Simulation summary

Compound & Space group & Case & Theory & Cell volume per atom [Å^3/atom] & experiment \\
\hline
NbZrCrN3 & I4mm & -0.5% biaxial strain in the (001) plane & GGA-PBE & 11 & - \\
tetragonal BaTiO$_3$ & P4mm & ε_[001] = -1.2%, uniaxial & GGA-PBE & 13 & unstrained BaTiO3 (P4mm): volume 12.86 Å³/atom (diffraction) \\
HgGe$_4$S$_5$ & I4/mmm & - & PET-OMat-S (machine-learned potential) & 21 & - \\
Hg$_3$Sb$_2$ & Pn$\bar{3}$m & - & GGA-PBEsol & 31 & - \\
NaBiTi$_2$O$_6$ & P4mm & (001) in-plane biaxial strain of +1% & PW91 & 13 & - \\
D022 TiAl$_3$ & I4/mmm & - & DFT-LDA & 15 & - \\
Ru$_2$Ga & P6$_3$/mmc & - & MACE-MPA-0 (machine-learned potential) & 14 & - \\
SnGeSi$_6$O$_{16}$ & C2 & - & PET-OMat-S (machine-learned potential) & 16 & - \\
TmAg2In & Fm-3m & - & PBE+U & 22 & volume 20.24 Å³/atom (diffraction) \\
TiCoPdSn & F$\bar{4}$3m & P = 15 GPa & MACE-MPA-0 (machine-learned potential) & 14 & - \\
Fe & Fm$\bar{3}$m & - & PET-OMat-S (machine-learned potential) & 10 & Fe (Im-3m): volume 11.64 Å³/atom (10 K, diffraction) \\
ordered Mg$_{0.5}$Zn$_{0.5}$O & P3m1 & - & DFT-LDA & 11 & - \\